First-principles data

| compound | symmetry | case | method | remark | ΔHf [eV/atom] | measured |
|---|---|---|---|---|---|---|
| W2SeTe3 | P2/m | sheet, 1 layer | LDA | doubtful: it includes the strain energy of another functional's geometry | -0.17 | - |
| TiVN | P21/c | - | SevenNet-l3i5 (machine-learned potential) | - | -1.16 | - |
| rhombohedral BaPt₃ | R-3m | - | r2SCAN+SOC | doubtful: it includes the strain energy of another functional's geometry | -0.68 | - |
| hexagonal AlBa₂ | P-62m | - | optB88-vdW | - | -0.23 | - |
| RuCo2Ni2RhAl6 | Pmm2 | - | MACE-MPA-0 (machine-learned potential) | - | -0.72 | - |
| monoclinic Mo₂O₉Zn₃ | P2₁/m | - | HSE06 | - | -1.80 | - |
| beta-NaS | - | - | PBEsol+D3 | - | -0.95 | formation enthalpy = -398 kJ/mol for Na2S2 (powder, 298.15 K, experimental value quoted from the National Bureau of Standards tables) |
| trigonal AlGe₂InSr | P3m1 | - | r2SCAN | - | -0.42 | - |
| orthorhombic NbPbSn₂Ti₂Zr₃ | Amm2 | - | LDA | doubtful: it includes the strain energy of another functional's geometry | -0.35 | - |
| demicheleite-(Cl) (BiClS) | - | - | rev-vdW-DF2 | - | -0.80 | formation enthalpy = -207.5 kJ/mol (powder, 298 K, decomposition pressure measurements) |
| Mn4VFeGe2N2 | I422 | - | PBEsol | doubtful | -0.43 | - |
| orthorhombic Ge₆Nb₂V | C222 | - | SG4 | - | -0.46 | - |
| monoclinic As₂Au₂Pd₃Sn | Cm | - | PET-MAD-S 1.6 (machine-learned potential) | doubtful: it relaxed to a cell whose proportions differ from the given one's by over 8% | -0.18 | - |
| trigonal CHfInNb | P-3m1 | - | PBEsol | - | -0.64 | - |
| tetragonal LaO₄Ta | I4₁/a | - | HSE06 | - | -3.39 | - |
| monoclinic ordered Rb₀.₅K₀.₅Ba₂BiO₅ | C2/m | - | HSE06 | - | -1.86 | - |
| monoclinic Ba₂S₄SeSi | Cm | - | r2SCAN | - | -1.54 | - |
| hexagonal C₆Ca | P6₃/mmc | - | rVV10 | doubtful: it includes the strain energy of another functional's geometry | -0.16 | - |
| orthorhombic OS₃Sc₂Sr | Cmc2₁ | - | PBEsol | - | -2.33 | - |
| monoclinic Ba₂O₄V | P2₁/c | - | PBEsol | - | -2.78 | - |
| Sc5Ru4Ga | P4/mmm | - | MACE-MPA-0 (machine-learned potential) | - | -0.60 | - |
| monoclinic ordered Mo₀.₃₇₅W₀.₆₂₅N | C2/m | - | r2SCAN+D3(BJ)-ATM | doubtful: it includes the strain energy of another functional's geometry | -0.40 | - |
| orthorhombic In₃Zr₅ | Fmmm | - | r2SCAN+rVV10 | doubtful: it includes the strain energy of another functional's geometry | -0.33 | - |
| tetragonal NiPt₈ | I4/mmm | - | optB88-vdW | doubtful: it includes the strain energy of another functional's geometry | -0.02 | - |